We ran DFT (r2SCAN) on monoclinic LiSr2Fe2N3 (C2/c, #15) and found that its cell volume per atom is 15.3 Å3/atom. We ran r2SCAN+rVV10 on Ni2In-type CaF2 and found that its cell volume per atom is 11.8 Å3/atom. Experiment gives CaF2 (Fm-3m) a volume of 13.50 Å³/atom (100 K, diffraction). When orthorhombic HfZr2N4 (Cmcm, #63) is calculated with DFT (r2SCAN), the computed E_P at the smallest direct gap is 0.01 eV. When tetragonal Mg2CdZnSe4 (I-42m, #121) is calculated with DFT (r2SCAN), the lattice thermal conductivity along the a axis at 300 K from the Boltzmann transport equation with r2SCAN is 8.10 W/mK, the r2SCAN lattice thermal conductivity κ_L in the b direction at 300 K from the phonon Boltzmann equation is 8.10 W/mK, the r2SCAN BTE lattice thermal conductivity along c at 300 K is 6.57 W/mK, the r2SCAN BTE mean free path Λ_50 at 50% thermal conductivity accumulation at 300 K is 113.5 nm, the r2SCAN-BTE orientationally averaged lattice thermal conductivity at 300 K in the isotopically pure limit is 7.89 W/mK and the Γ_4ph/Γ_total of heat-carrying phonons at 300 K (r2SCAN, BTE) is 16.0 %. When the orthorhombic BaCr2O4 (010) surface (Pmmn, #59) is calculated with DFT (r2SCAN), the E_surf is 0.97 J/m². When Ag3Cd (I4/mmm) is calculated with DFT (r2SCAN), the r2SCAN plasma frequency is 9.29 eV, the line resistivity at 8 nm linewidth and 300 K (square cross-section, r2SCAN) is 14.0 uOhm cm, the Ziman resistivity ρ_e-ph at T = 77 K (r²SCAN) is 0.61 uOhm cm, the electron transport lifetime τ_tr at 300 K (Drude model, r2SCAN) is 19.4 fs, the temperature coefficient of resistivity (TCR) due to electron-phonon scattering at 300 K, calculated with r2SCAN is 0.344 % per K and the ratio of the largest to the smallest principal resistivity calculated with r2SCAN is 1.00. When orthorhombic ZrGeTe4 (Cmc21, #36) (wavelength: 620, thickness: 100, diameter: 5, bias: 1.2, gap: HSE06, bands: hse06) is calculated with a photodiode's simulation (drift-diffusion, with HSE06's gap and carriers and r2SCAN+rVV10's spectrum), the photodiode cut-off frequency is 100.55 GHz, the QE (λ = 620 nm) is 86 %, the bandwidth-efficiency product is 86.1012 GHz and the saturation current density J_sat is 109515 A/cm². We ran DFT (r2SCAN) on the orthorhombic ErNiAl4 (112) surface (Cmcm, #63) (no spin) and found that its E_surf is 1.42 J/m². When stillwellite-type BaBAsO5 is calculated with hybrid DFT (HSE06) (remark: without LO-TO splitting), the ω_max(Γ) is 1133 1/cm. We ran DFT (r2SCAN) on rhombohedral FeCo5Ga4 (R-3m, #166) (wavelength: 555, thickness: 200) and found that its smallest principal value of ħω_p is 0.45 eV, its principal plasma energy ratio ħω_p,mid/ħω_p,max is 1, its reflectivity at 555 nm is 59 %, its LSPR quality factor −ε′/ε″ (λ = 555 nm) is 0.20, its L* is 80.1 and its CIELAB red–green component is -5. When TaNbSe3 (P21/m) is calculated with r2SCAN+rVV10, from the Fermi surface, the average Drude plasma frequency is 1.96 eV. We ran Meep, on r2SCAN on pyrite-type IrO2 (gap: HSE06) and found that its two-pitch best-focus delta of the mask is 6.7 nm and its dense-line contrast of the mask is 98.7 %.